{"formula": "GeSi5N8", "sg": "Pm, no. 6", "case": "-1.5% uniaxial strain along [010]", "xc": "GFN1-xTB (tight binding)", "remark": "without LO-TO splitting", "highest-frequency Γ mode without LO–TO splitting [1/cm]": 864}
{"formula": "SiGe", "sg": "P63mc", "case": "-3% biaxial strain in the (0001) plane", "lab value": "Si0.5Ge0.5 (diamond-type random alloy, Fd-3m): highest zone-centre phonon = 490 cm⁻¹ (film, 300 K, Raman scattering)", "xc": "DFT (LDA)", "remark": "without LO-TO splitting", "highest-frequency Γ mode without LO–TO splitting [1/cm]": 526}
{"formula": "SnSiGe2O8", "sg": "P2/m, no. 10", "xc": "DFT-PBE", "remark": "without LO-TO splitting", "highest-frequency Γ mode without LO–TO splitting [1/cm]": 814}
{"formula": "PtAs2", "sg": "I4/mmm", "xc": "PBE+D3(BJ)", "remark": "without LO-TO splitting", "highest-frequency Γ mode without LO–TO splitting [1/cm]": 172}